Simulation summary

## rhombohedral Pd4GeSi3 (R3, No. 146)
SevenNet-0 (machine-learned potential) results
shear modulus (Hill average): 12.43 GPa
Young's modulus (Hill average): 35.95 GPa
elastic constant C11: 123.3 GPa
elastic constant C12: 94.27 GPa
elastic constant C13: 104.5 GPa
elastic constant C33: 167.8 GPa

## tetragonal CsSrAl7Ge (P4mm, No. 99)
PET-OMat-S (machine-learned potential) results
shear modulus (Hill average): 13.94 GPa
Young's modulus (Hill average): 37.72 GPa
elastic constant C11: 68.52 GPa
elastic constant C12: 22.84 GPa
elastic constant C13: 31.52 GPa
elastic constant C33: 77.37 GPa

## tetragonal La2Ag4TlCd (P4/mmm, No. 123)
MACE-MPA-0 (machine-learned potential) results
shear modulus (Hill average): 13.25 GPa
Young's modulus (Hill average): 36.71 GPa
elastic constant C11: 72.54 GPa
elastic constant C12: 41.12 GPa
elastic constant C13: 46.48 GPa
elastic constant C33: 68.26 GPa

## tetragonal niobium arsenide (NbAs) (I4_1md, No. 109), with the lattice vectors of NbP
MACE-MPA-0+D3(BJ) (machine-learned potential) results
shear modulus (Hill average): 135.2 GPa
Young's modulus (Hill average): 358.9 GPa
elastic constant C11: 548.4 GPa
elastic constant C12: 313.2 GPa
elastic constant C13: 267.7 GPa
elastic constant C33: 389.2 GPa

## cubic rhodium monotelluride (RhTe) (F-43m, No. 216)
PET-OMAD-S (machine-learned potential) results
shear modulus (Hill average): 6.72 GPa
Young's modulus (Hill average): 19.72 GPa
energy relative to the P63/mmc structure: 285.6 meV/atom

## tetragonal FeCo2Ni (P4/mmm, No. 123)
MACE-MPA-0 (machine-learned potential) results
shear modulus (Hill average): 78.97 GPa
Young's modulus (Hill average): 205.9 GPa
elastic constant C11: 241.3 GPa
elastic constant C12: 154.2 GPa
elastic constant C13: 143.8 GPa
elastic constant C33: 211.7 GPa

## tetragonal FePd3Cu3Al (P-4m2, No. 115)
EAM (force field) results
shear modulus (Hill average): 37.05 GPa
Young's modulus (Hill average): 102.0 GPa
elastic constant C11: 163.4 GPa
elastic constant C12: 123.9 GPa
elastic constant C13: 127.1 GPa
elastic constant C33: 159.3 GPa

## Sn2Si3CGe4 (Imm2)
PET-OMAD-S (machine-learned potential) results
shear modulus (Hill average): 26.62 GPa
Young's modulus (Hill average): 71.66 GPa
Poisson's ratio (Hill average): 0.346
Vickers hardness (empirical estimate): 4.019 GPa
longitudinal speed of sound in a polycrystal: 4.806 km/s
transverse speed of sound in a polycrystal: 2.331 km/s

## In3AlO6 (R3)
SevenNet-0 (machine-learned potential) results
shear modulus (Hill average): 64.18 GPa
Young's modulus (Hill average): 169.8 GPa
elastic constant C11: 278.1 GPa
elastic constant C12: 141.5 GPa
elastic constant C13: 103.8 GPa
elastic constant C33: 212.4 GPa

## orthorhombic scandium oxide (Sc2O3) (Pbcn, No. 60)
DFT-PBEsol results
shear modulus (Hill average): 89.10 GPa
Young's modulus (Hill average): 231.3 GPa
expt.: Sc2O3 (Ia-3): shear modulus 90.5 GPa (on a polycrystal), Young's modulus 229 GPa (powder, sonic resonance)

## fluorite-type cobalt disilicide
GFN1-xTB (tight binding) results
shear modulus (Hill average): 43.21 GPa
Young's modulus (Hill average): 119.7 GPa
elastic constant C11: 216.6 GPa
elastic constant C12: 152.0 GPa
elastic constant C44: 52.50 GPa
Poisson's ratio (Hill average): 0.385
expt.: Young's modulus 160 GPa, C11 225 GPa (single crystal, 298 K, ultrasonic), C12 138 GPa (single crystal, 298 K, ultrasonic), C44 84 GPa (single crystal, 298 K, ultrasonic)

## rutile cobalt(II) fluoride
DFT-PBEsol results
shear modulus (Hill average): 33.24 GPa
Young's modulus (Hill average): 91.14 GPa
largest spin moment on one atom: 2.470 μB
Poisson's ratio (Hill average): 0.371
longitudinal speed of sound in a polycrystal: 5.861 km/s
expt.: shear modulus 37.71 GPa (rutile, 298 K, Hill average from single-crystal elastic constants, ultrasonic pulse), ordered moment 2.57 μB (rutile, powder, for Co, neutron diffraction), Poisson's ratio 0.347 (rutile, 298 K, Hill average from single-crystal elastic constants, ultrasonic pulse), longitudinal speed of sound 5.44 km/s (rutile, polycrystal)

## beta-GaS (P63/mmc)
PBE+D3(BJ) results
shear modulus (Hill average): 21.49 GPa
Young's modulus (Hill average): 53.38 GPa
elastic constant C11: 111.2 GPa
elastic constant C12: 28.36 GPa
elastic constant C13: 9.73 GPa
expt.: C11 157 GPa (β, single crystal, Brillouin scattering), C12 33.4 GPa (Brillouin scattering by Polian et al.), C13 15 GPa (β, single crystal, Brillouin scattering)

## hexagonal SiGe (P6_3/mmc, No. 194)
PET-OMAD-S (machine-learned potential) results
shear modulus (Hill average): 27.46 GPa
Young's modulus (Hill average): 74.06 GPa
energy relative to the R-3m structure: 263.4 meV/atom

## Mg3Zn2O5 (R-3m)
MACE-MPA-0 (machine-learned potential) results
shear modulus (Hill average): 81.28 GPa
Young's modulus (Hill average): 208.4 GPa
elastic constant C11: 292.1 GPa
elastic constant C12: 98.63 GPa
elastic constant C13: 85.76 GPa
elastic constant C33: 309.6 GPa

## AgSn3 (P-6m2)
MACE-MPA-0 (machine-learned potential) results
shear modulus (Hill average): 3.51 GPa
Young's modulus (Hill average): 10.29 GPa
elastic constant C11: 52.84 GPa
elastic constant C12: 48.98 GPa
elastic constant C13: 47.29 GPa
elastic constant C33: 59.88 GPa

## orthorhombic TaV2CN2 (Amm2, No. 38)
MACE-MPA-0 (machine-learned potential) results
shear modulus (Hill average): 129.6 GPa
Young's modulus (Hill average): 343.8 GPa
Poisson's ratio (Hill average): 0.326
longitudinal speed of sound in a polycrystal: 7.372 km/s
transverse speed of sound in a polycrystal: 3.747 km/s
elastic Debye temperature: 586.7 K

## rhombohedral TiTaB2 (R-3m, No. 166)
MACE-MPA-0 (machine-learned potential) results
shear modulus (Hill average): 136.2 GPa
Young's modulus (Hill average): 343.0 GPa
elastic constant C11: 408.6 GPa
elastic constant C12: 128.5 GPa
elastic constant C13: 174.7 GPa
elastic constant C33: 365.1 GPa

## tetragonal Mn2CuNiIn8 (P422, No. 89)
MACE-MPA-0 (machine-learned potential) results
shear modulus (Hill average): 24.99 GPa
Young's modulus (Hill average): 65.35 GPa
elastic constant C11: 89.03 GPa
elastic constant C12: 46.73 GPa
elastic constant C13: 41.43 GPa
elastic constant C33: 75.18 GPa

## Pb2MgSSe2 (Immm)
MACE-MPA-0 (machine-learned potential) results
shear modulus (Hill average): 23.26 GPa
Young's modulus (Hill average): 60.01 GPa
Poisson's ratio (Hill average): 0.290
longitudinal speed of sound in a polycrystal: 3.455 km/s
transverse speed of sound in a polycrystal: 1.879 km/s
elastic Debye temperature: 209.6 K

## RbH2PO3Te (Cm)
DFT-PBEsol results
shear modulus (Hill average): 12.86 GPa
Young's modulus (Hill average): 31.68 GPa
Poisson's ratio (Hill average): 0.231
longitudinal speed of sound in a polycrystal: 3.234 km/s
transverse speed of sound in a polycrystal: 1.912 km/s

## cubic Ca6SnPbO2 (Fm-3m, No. 225)
SevenNet-0 (machine-learned potential) results
shear modulus (Hill average): 28.03 GPa
Young's modulus (Hill average): 70.65 GPa
elastic constant C11: 77.71 GPa
elastic constant C12: 34.90 GPa
elastic constant C44: 33.56 GPa
Poisson's ratio (Hill average): 0.261

## monoclinic In7AlN8 (Cm, No. 8)
GFN1-xTB (tight binding) results
shear modulus (Hill average): 30.55 GPa
Young's modulus (Hill average): 81.17 GPa
Poisson's ratio (Hill average): 0.329
Vickers hardness (empirical estimate): 4.613 GPa
longitudinal speed of sound in a polycrystal: 4.522 km/s
transverse speed of sound in a polycrystal: 2.285 km/s

## hexagonal Ta2VN3 (P-6m2, No. 187)
PET-MAD-S 1.6 (machine-learned potential) results
shear modulus (Hill average): 235.2 GPa
Young's modulus (Hill average): 558.8 GPa
elastic constant C11: 593.7 GPa
elastic constant C12: 154.0 GPa
elastic constant C13: 107.2 GPa
elastic constant C33: 769.6 GPa